{"formula": "In2P2S2Te5Se", "sg": "No. 1", "case": "[010] axis strained uniaxially by -0.5%", "xc": "r²SCAN", "calculated bandgap energy [eV]": 1.0}
{"formula": "CaNiF6", "sg": "No. 148", "case": "[1-100] axis strained uniaxially by +4.5%", "xc": "AM05", "calculated bandgap energy [eV]": 1.4}
{"formula": "LiZn2GaS4", "sg": "No. 121", "case": "pressure: 15 GPa", "xc": "HSE", "calculated bandgap energy [eV]": 4.1}
{"formula": "wurtzite CdS", "xc": "PBEsol+D3(BJ)", "calculated bandgap energy [eV]": 1.0, "experiment": "band gap 2.5 eV (298 K)"}
{"formula": "CaAgSeCl", "sg": "No. 166", "xc": "DFT-LDA", "calculated bandgap energy [eV]": 1.6}
{"formula": "Rb4OCl2", "sg": "I4/mmm", "xc": "DD-RSH-CAM", "calculated bandgap energy [eV]": 3.7}
{"formula": "Ga2AlSb3", "sg": "Pmm2", "xc": "r²SCAN", "calculated bandgap energy [eV]": 0.7}
{"formula": "MgCuAl", "sg": "P-62m", "xc": "GGA-PBEsol", "calculated bandgap energy [eV]": 0.0}
{"formula": "LaAuOS", "sg": "No. 67", "xc": "GGA-PBEsol", "calculated bandgap energy [eV]": 0.8}
{"formula": "CdZn3S4", "sg": "No. 38", "xc": "HSE", "calculated bandgap energy [eV]": 2.8, "experiment": "Cd0.25Zn0.75S (alloy, P63mc): band gap 3.2 eV (film, optical absorption)"}
{"formula": "CaMgC2N4", "sg": "P2/m", "xc": "GGA-PBEsol", "calculated bandgap energy [eV]": 3.6}
{"formula": "Li3MoO3F3", "sg": "R3", "case": "at 1.5 GPa", "xc": "HSE", "calculated bandgap energy [eV]": 5.6}